With GGA-PBEsol, we obtain for triclinic TiGeSi2N4O2 (P1, No. 1) an average volume per atom of 13.4 A^3/atom.

Calculations on half-Heusler titanium cobalt antimonide with r²SCAN+rVV10 yield an average volume per atom of 16.6 A^3/atom.

With GGA-PBE, we obtain for tetragonal MgHg2 intermetallic (I4/mmm, No. 139) an average volume per atom of 22.8 A^3/atom. Experiment gives it a volume of 21.60 Å³/atom (diffraction).

With LDA, we obtain for monoclinic Ge2SnSi3N8 (C2, No. 5) an average volume per atom of 10.7 A^3/atom.